Simulation summary

formula	symmetry	case	measured	theory	remark	volume [Å³/atom]
NiAs-type MgSe	#194	-	-	LDA	-	20
ordered Cd0.75Zn0.25Se	#121	-	-	HSE06	-	27
Ta5Pt	Cmmm	-	-	PBEsol	-	17
MnFe	#59	-	-	HSE06	-	10
AsCl2Br	#1	at 8 GPa	-	rVV10	-	23
NbSiC	#129	-	-	r2SCAN	-	12
NbSiAs	#129	-	volume = 16.04 Å³/atom (diffraction)	MACE-MPA-0 (machine-learned potential)	-	16
Pb2HfSnO6	#44	-	-	r2SCAN	-	15
ScPtCu	I4mm	-	-	PET-OMat-S (machine-learned potential)	-	16
TiCu2	#63	-	-	PBEsol	-	13
Sr2TiNbO6	I4/m	-	-	LDA	-	12
CaZnSi	#194	-	-	HSE06	-	21
D022 VNi3	-	(001) in-plane biaxial strain of +0.75%	unstrained VNi3 (I4/mmm): volume = 11.31 Å³/atom (diffraction)	HSE06	-	11
CaReF6	#148	(11-20) in-plane biaxial strain of -1%	-	HSEsol	-	18
TiMoP2	#164	-	-	MACE-MPA-0 (machine-learned potential)	-	15
K2Ag2TiS4	#21	-	-	HSE06	-	26
NbW5Ta2	#139	-	-	PET-OMAD-S (machine-learned potential)	-	16
ZrTaGa	Imma	-	-	LDA	-	18
CsAgPo	P4/nmm	+1% biaxial strain in the (001) plane	-	r2SCAN	-	39
La2O3	P-3m1	at 8 GPa	La2O3 (Ia-3) at ambient pressure: volume = 18.62 Å³/atom (diffraction)	PBEsol	-	15
BiTeO	#139	-	-	SevenNet-0 (machine-learned potential)	doubtful: it relaxed to a cell whose proportions differ from the given one's by over 8%	25
Ga2Te3	Imm2	-	-	PBEsol	-	31
SrZnSi	#194	-	-	MS-PBEl	-	24
YNbO4	C2/m	-	YNbO4 (C2/c): volume = 12.22 Å³/atom (diffraction)	r2SCAN	-	15
BaZnO2	#152	-	volume = 16.84 Å³/atom (diffraction)	vdW-DF-cx	-	17
ZnAsS3	#12	(001) in-plane biaxial strain of +0.5%	-	PBEsol+D3(BJ)	-	19
inverse spinel Zn2SnO4	#74	-	-	rev-vdW-DF2	-	12
In4PAs2Sb	I-42m	-	-	GFN1-xTB (tight binding)	-	29
Cu6AuAl	#187	-	-	r2SCAN	-	13
HgZn3S2Te2	P3m1	-	-	HSE06	-	26
Cs2Rb2TlBr5	#5	-	-	HSE12s	-	44
Ca4Cl3FAt4	I-42m	-	-	SCAN+rVV10	-	30